Computed values

Ba<sub>2</sub>YO<sub>3</sub>F in P4/nmm
functional: DD-r²SCANH with spin-orbit coupling
calculated E<sub>gap</sub>: 6.20 eV

Ca<sub>7</sub>PtGe<sub>16</sub>O<sub>40</sub> in Pm
functional: r²SCANh
calculated E<sub>gap</sub>: 2.51 eV

InTh<sub>3</sub>Te<sub>2</sub> in Cmcm
functional: HSE06
calculated E<sub>gap</sub>: 0.00 eV

RbErZnSe<sub>3</sub> in Cmcm
functional: r²SCAN+rVV10
remark: 4f levels left out
calculated E<sub>gap</sub>: 2.59 eV

ordered AgSn<sub>0.25</sub>Ge<sub>0.75</sub>PH<sub>3</sub>I<sub>2</sub>Br in P1
functional: HSE06
calculated E<sub>gap</sub>: 2.26 eV

Cs<sub>2</sub>Mo<sub>3</sub>O<sub>10</sub> in C2/c
functional: HSE06
calculated E<sub>gap</sub>: 4.93 eV

Lu<sub>2</sub>BiSc(BO<sub>3</sub>)<sub>4</sub> in P1
functional: r2SCAN
calculated E<sub>gap</sub>: 4.37 eV

LaLuTiO5 in Pnma
functional: HSE06
calculated E<sub>gap</sub>: 5.18 eV

NaSr<sub>4</sub>SnSe<sub>2</sub>S<sub>2</sub> in P2/c
functional: HSE06
calculated E<sub>gap</sub>: 1.90 eV

Bi3O4F in I23
functional: HSE06
calculated E<sub>gap</sub>: 3.72 eV

HfSiO in P4/nmm
functional: r2SCAN
calculated E<sub>gap</sub>: 0.00 eV

Ca4Sc7HfZr4AsS23 in P1
functional: DD-r²SCANH with spin-orbit coupling
calculated E<sub>gap</sub>: 2.03 eV

ordered K<sub>0.25</sub>Na<sub>0.75</sub>PtAsS<sub>2</sub> in P1
functional: r²SCAN+rVV10
calculated E<sub>gap</sub>: 1.90 eV

SrMgCdP<sub>2</sub> in P2<sub>1</sub>/m
functional: DD-r²SCANH with spin-orbit coupling
calculated E<sub>gap</sub>: 2.11 eV

Ca3V2O8 in R-3c
functional: HSE06
calculated E<sub>gap</sub>: 5.01 eV
observed: Ca3V2O8 (R3c): optical gap = 3.55 eV (powder, UV-vis diffuse reflectance onset)

Ca4AgAsSe2 in I4/mmm
functional: G0W0 with spin-orbit coupling
calculated E<sub>gap</sub>: 2.46 eV

Li2TlMgSbSe4 in R3m
functional: G0W0 with spin-orbit coupling
calculated E<sub>gap</sub>: 1.13 eV

Mg<sub>8</sub>Hg<sub>3</sub>NbTe<sub>12</sub> in P1
functional: HSE06
calculated E<sub>gap</sub>: 0.82 eV

ZnBe2N2 in P-3m1
functional: r2SCAN
calculated E<sub>gap</sub>: 3.83 eV

PbBi4Ge5O18 in P1
functional: r²SCANh
calculated E<sub>gap</sub>: 3.23 eV

neodymium tantalate in I-4
functional: HSE06
remark: 4f levels left out
calculated E<sub>gap</sub>: 5.94 eV

LuAuSn in F-43m
functional: HSE06
calculated E<sub>gap</sub>: 0.12 eV

Na2MoTe4O12 in C2/c
functional: HSE06
calculated E<sub>gap</sub>: 3.69 eV

Si2C2O3F6 in P321
functional: r²SCAN+rVV10
calculated E<sub>gap</sub>: 6.86 eV